According to DFT-PBEsol, monoclinic Cr3Hf2Ta3C8 [P2/m] (+4.5% uniaxial strain along [001]) has an atomic volume of 11 Å^3/atom.
According to MS2, HgAsSb [P3m1] (+2% biaxial strain in the (0001) plane) has an atomic volume of 25 Å^3/atom.
At the r2SCAN+SOC level, rhombohedral Sc4AuAg2Cd [R-3m] shows an atomic volume of 20 Å^3/atom.
According to PET-OMat-S (machine-learned potential), tetragonal iron thioindate [I-4] has an atomic volume of 25 Å^3/atom.
According to BEEF-vdW, tetragonal MgCoAu2B [P4/mmm] has an atomic volume of 15 Å^3/atom.
According to PET-OMat-S (machine-learned potential), trigonal KNiO6I [P312] has an atomic volume of 15 Å^3/atom.
At the DFT-HSE06 level, rhombohedral ZnIn4P4Se [R3m] (+2.4% biaxial strain in the (0001) plane) shows an atomic volume of 26 Å^3/atom.
At the DFT-PBEsol level, orthorhombic YAuOS [Cmme] shows an atomic volume of 17 Å^3/atom.
At the DFT (LDA) level, tetragonal Mg2La2Sb2P [I4/mmm] shows an atomic volume of 26 Å^3/atom.
According to DFT (LDA), trigonal Ru6PtNi2 [P-3m1] has an atomic volume of 13 Å^3/atom.
According to rSCAN, hexagonal triberyllium dinitride (+3% biaxial strain in the (0001) plane) has an atomic volume of 7 Å^3/atom. Experiment gives unstrained Be3N2 (Ia-3) a volume of 6.75 Å³/atom (diffraction).
At the DFT-HSE06 level, orthorhombic Ag2AsOF5 [Imm2] (+2% biaxial strain in the (001) plane) shows an atomic volume of 18 Å^3/atom.
According to DFT-r2SCAN, monoclinic V8CrW [C2/m] has an atomic volume of 13 Å^3/atom.
According to DFT-r2SCAN, HfPd6Ag [Amm2] has an atomic volume of 16 Å^3/atom.
At the DFT-r2SCAN level, monoclinic Bi2Ge2Se7 [C2/m] shows an atomic volume of 31 Å^3/atom.
At the DFT-PBEsol level, Fe3CoPt2Ni2 [Pmmm] shows an atomic volume of 12 Å^3/atom.
According to DFT-PBEsol, Hf4N3 [R-3m] has an atomic volume of 13 Å^3/atom.
According to DFT-r2SCAN, tetragonal HfNiGe [P4/nmm] has an atomic volume of 15 Å^3/atom.
At the DFT-HSE06 level, tetragonal NaHg2GaS4 [I-42m] (+1.5% biaxial strain in the (001) plane) shows an atomic volume of 25 Å^3/atom.
At the CHGNet 0.3.0 (machine-learned potential) level, Mg2Pd [Fm-3m] shows an atomic volume of 21 Å^3/atom.
At the DFT-PBEsol level, tetragonal Pu2SOCl2 [P-4m2] shows an atomic volume of 21 Å^3/atom.
According to DFT-r2SCAN, monoclinic ZrTi2PdSi4 [Pm] has an atomic volume of 16 Å^3/atom.
According to PET-OMat-S (machine-learned potential), UOs2 [Fd-3m] has an atomic volume of 18 Å^3/atom. Experiment gives it a volume of 17.68 Å³/atom (diffraction).
At the DFT-r2SCAN level, monoclinic ordered Zr0.5Ti0.5N [C2/m] shows an atomic volume of 11 Å^3/atom.
According to DFT-r2SCAN, hexagonal MgSc2GeO6 [P-6m2] has an atomic volume of 11 Å^3/atom.
According to DFT-r2SCAN, tetragonal ZrCuSiP [P4/nmm] has an atomic volume of 15 Å^3/atom.
At the DFT-PBEsol level, tetragonal Pd2Ga [I4/mcm] shows an atomic volume of 15 Å^3/atom. When Pd2Ga (Pnma) is measured, the volume is 14.43 Å³/atom (295 K, diffraction).
At the MACE-MPA-0 (machine-learned potential) level, tetragonal La2CuAu3Sn4 [P-4m2] (+1.6% biaxial strain in the (110) plane) shows an atomic volume of 25 Å^3/atom.
At the rSCAN level, LaN2 [Fm-3m] shows an atomic volume of 16 Å^3/atom.
At the DFT-HSE06 level, hexagonal CaPt6B2 [P6/mmm] (at 1.5 GPa) shows an atomic volume of 16 Å^3/atom.
According to DFT-PBEsol, hcp tantalum metal has an atomic volume of 18 Å^3/atom. Experimentally, Ta (P-421m) has a volume of 18.44 Å³/atom (295 K, diffraction).
According to PET-OMAD-S (machine-learned potential), rhombohedral Zr2Co3Ni [R-3m] (-0.75% biaxial strain in the (10-10) plane) has an atomic volume of 13 Å^3/atom.